* MgZn₂S₃ [Pmn2₁], Sb substituting for S (Sb_S) (next to 1 Mg and 3 Zn), 1 in 12: HSE06 (remark: doubtful) M_tot per cell 0.500 μ_B, largest local magnetic moment (spin contribution) 0.235 μ_B
* RbK₂I₃ [P3̄m1], neutral vacancy on the I sublattice (V_I) (next to 3 K and 3 Rb), 24-atom cell, from the pure elements: PET-OMat-S (machine-learned potential) energy of formation 3.44 eV
* SnGeSSe₃ [P3m1], Sb substituting for Ge (Sb_Ge) (next to 6 Se), 1 in 6: r2SCAN+D3(BJ) (remark: doubtful) M_tot per cell 0.212 μ_B, largest local magnetic moment (spin contribution) 0.026 μ_B
* Mn3Ge [P63/mmc], (10-11) surface, 9.0 Å film: HSE06 DOS within ~0.2 eV of EF 0.386 states/eV per atom, spin polarization ratio near the Fermi energy -16.61 %, largest local magnetic moment (spin contribution) 3.838 μ_B
* MnAgZn(1 1 0) [P4/nmm], 7.9 Å film: HSE06 WF 4.55 eV
* 3R-YCuO₂, W substituting for Cu (W_Cu), 1 in 13: LDA M_tot per cell 1 μ_B, largest local magnetic moment (spin contribution) 0.534 μ_B
* TiIrAu(1 0 0) [C2/m], 17.4 Å film: optB88-vdW WF 4.67 eV
* Pt2Au3 [R-3m], (10-11) surface, 4.9 Å film: r²SCAN DOS within ~0.2 eV of EF 0.785 states/eV per atom
* S [C2/c]: rev-vdW-DF2 volume 24.1 Å^3/atom; vs expt.: volume 25.31 Å³/atom (163 K, diffraction)
* Zr₂Ir₂SiGe [Pmn2₁]: HSE06 DOS within ~0.4 eV of EF 0.429 states/eV per atom, G_VRH 117.0 GPa, E_VRH 296.7 GPa, largest normal-mode wavenumber at the simulation cell's Brillouin-zone center 383.9 cm-1, νH 0.268, isotropic aggregate VP 5.697 km/s
* VNiGa [I4mm]: r2SCAN+rVV10 formation energy from the elements -0.29 eV/atom
* Li₂CuRhO₄ [P2/m], neutral antisite Li on the Rh sublattice (Li_Rh), 32-atom cell: r2SCAN+D3(BJ) M_tot per cell 4 μ_B, largest local magnetic moment (spin contribution) 0.729 μ_B
* Nb₄AlGeC₂ [P6̄m2], neutral vacancy on the Nb sublattice (V_Nb) (site 2 of 2), 32-atom cell: r²SCAN average nearest-neighbor outward relaxation at the defect site 0.008 Å, maximum host-atom displacement Δr_max 0.130 Å
* Ba₄IrO₆ [R3̄c], Sb substituting for Ir (Sb_Ir), 1 in 4: SOGGA11 M_tot per cell 2 μ_B, largest local magnetic moment (spin contribution) 0.748 μ_B
* Y2MnPt3Al4 [P-4m2]: r²SCAN DOS within ~0.4 eV of EF 0.582 states/eV per atom, spin polarization ratio near the Fermi energy -2.58 %, largest local magnetic moment (spin contribution) 3.755 μ_B
* Ti₃Mn₈Ga [P3m1], Zr substituting for Ti (Zr_Ti) (next to 12 Mn and 4 Ti), 1 in 9: r²SCAN substitution energy E_sub 0.53 eV
* K₃InCl₆ [R3̄], neutral Cu interstitial defect (Cuᵢ), 30-atom cell: TASK M_tot per cell 1 μ_B, largest local magnetic moment (spin contribution) 0.327 μ_B
* Ga₅Al₃N₇P [P3m1], In substituting for Ga (In_Ga) (site 3 of 5), 1 in 15: r²SCAN lattice parameter a 3.249 Å, cell parameter along the c axis 21.35 Å, mean dopant–neighbour distance over the 4 closest atoms 2.136 Å, lattice volume change on a per-atom basis 1.364 %
* MgZn₅O₆ [P4̄m2], neutral O interstitial (Oᵢ), 48-atom cell, from the pure elements: vdW-DF2 (remark: doubtful: it includes the strain energy of another functional's geometry) energy of formation 2.38 eV
* orthorhombic LaYO₃, As substituting for O (As_O) (4-fold site), 1 in 24: r2SCAN+D3(BJ)-ATM M_tot per cell 1 μ_B, largest local magnetic moment (spin contribution) 0.474 μ_B
* SrN(0 0 1) [C2/m], 19.9 Å film: r²SCAN DOS within ~0.2 eV of EF 0.575 states/eV per atom
* TiSTe [P2/m], I substituting for Te, 1 in 8: LDA DOS within ~0.4 eV of EF 0.498 states/eV per atom
* Sc4MoAl3 [I4/mmm], neutral Sc-on-Al antisite (8-fold site), 32-atom cell, from the pure elements: LDA (remark: doubtful: it includes the strain energy of another functional's geometry) energy of formation 1.45 eV
* Cs2WSBr5 [I4mm]: HSE06 DOS within ~0.4 eV of EF 0.286 states/eV per atom